Simulation summary

According to optPBE-vdW, cubic NbV4Ni (F-43m) has a volume per atom of 14 Å3/atom.
In experiments on CO2 (alpha-CO2 (cubic), Pa-3), the highest zone-centre phonon is 2344 cm⁻¹ (film, 65 K, infrared transmission spectroscopy). According to LDA, CO2 phase III (at 2 GPa) (remark: without LO-TO splitting) has an ω_max(Γ) of 2388 cm^-1.
At the GFN1-xTB (tight binding) level, monoclinic TiSnPt2S8 (C2/m) (ε_[001] = +0.8%, uniaxial) shows a volume per atom of 19 Å3/atom.
At the RPA@PBEsol level, tetragonal Co2NiGa (P4/mmm) (remark: doubtful: it includes the strain energy of another functional's geometry) shows a formation enthalpy of -0.2 eV per atom.